Simulation summary

| crystal | symmetry | system | theory | remark | volume [Å³ per atom] | experiment |
|---|---|---|---|---|---|---|
| Li2BeSiTe4 | I-4 | - | PBEsol+D3(BJ) | - | 25.5 | - |
| Au3Al | R-3m | - | HSE06 | - | 17.2 | - |
| BAl3P3As | Pm | - | HSE06 | - | 18.7 | - |
| Al3BNP3 | Cm | P = 6 GPa | GGA-PBEsol | - | 14.7 | - |
| PdPt2Bi2 | R-3m | biaxially strained by -2% in the (0001) plane | SevenNet-0 (machine-learned potential) | - | 21.8 | - |
| Ga3In2As4Sb | Cm | - | GFN1-xTB (tight binding) | - | 25.5 | - |
| CdZnTe2 | Pmm2 | biaxially strained by -2% in the (001) plane | bond-order (force field) | - | 30.1 | - |
| Mo2W2Se7S | Cm | - | GFN1-xTB (tight binding) | doubtful: it relaxed to a cell whose proportions differ from the given one's by over 8% | 19.0 | - |
| Ta2Sn2S7Se | P3m1 | - | rev-vdW-DF2 | - | 21.6 | - |
| copper(II) sulfide (CuS) | P4_2/mmc | - | GGA-PBEsol | - | 17.4 | CuS (P63/mmc): volume = 17.01 Å³/atom (diffraction) |
| AuMg2AlTe4 | I-42m | P = 1.5 GPa | SevenNet-0 (machine-learned potential) | - | 31.5 | - |
| Sc2Au2CuAg | I4/mmm | - | PET-MAD-S 1.6 (machine-learned potential) | - | 17.7 | - |
| Nb2W2CN3 | Pm | - | SevenNet-l3i5 (machine-learned potential) | - | 10.8 | - |
| CrW2Ni9 | P-3m1 | - | MACE-MPA-0 (machine-learned potential) | - | 11.8 | - |
| Co2NiAl | P4/mmm | -2% uniaxial strain along [110] | HSE06 | - | 11.5 | - |
| MoVS2Se2 | P3m1 | at 2 GPa | rVV10 | - | 18.9 | - |
| HfZr2Pd | P4/mmm | - | r²SCAN | - | 20.4 | - |
| Ti2Ag3 | C2/m | - | SevenNet-l3i5 (machine-learned potential) | - | 17.2 | - |
| SrMgSe2 | R-3m | - | LDA | - | 24.0 | - |
| Ge5Si3 | Cm | -1% biaxial strain in the (010) plane | PET-OMat-S (machine-learned potential) | - | 22.0 | - |
| Sc2ZrS4 | Cmmm | - | MACE-MPA-0 (machine-learned potential) | - | 19.8 | - |
| Mg3Co2Cu | Cmmm | - | r2SCAN+rVV10 | - | 13.7 | - |
| Hf2ZrN | Cmmm | - | MACE-MPA-0 (machine-learned potential) | - | 17.7 | - |
| Ag2CdGeS2Te2 | Fmm2 | - | LDA | - | 25.5 | - |
| La3TlIn | Imm2 | - | GGA-PBEsol | - | 30.9 | - |
| CsK3H4 | I4/mmm | - | PET-OMat-S+D3(BJ) (machine-learned potential) | - | 24.6 | - |
| barium metaniobate (BaNb2O6) | C2/m | - | HISS+SOC | - | 15.5 | BaNb2O6 (P21/c): volume = 13.86 Å³/atom (diffraction) |
| LiBa2RuO6 | Fm-3m | - | r²SCAN | - | 13.1 | - |
| TaV5 | Cmmm | - | TPSS | - | 14.0 | - |
| KMgBi | P4/nmm | P = 4 GPa | LDA | - | 28.0 | - |
| In2Al3AsSb4 | R3m | - | r2SCAN+SOC | - | 30.3 | - |
| Pb3SiGe4 | R3m | - | optB88-vdW | - | 29.8 | - |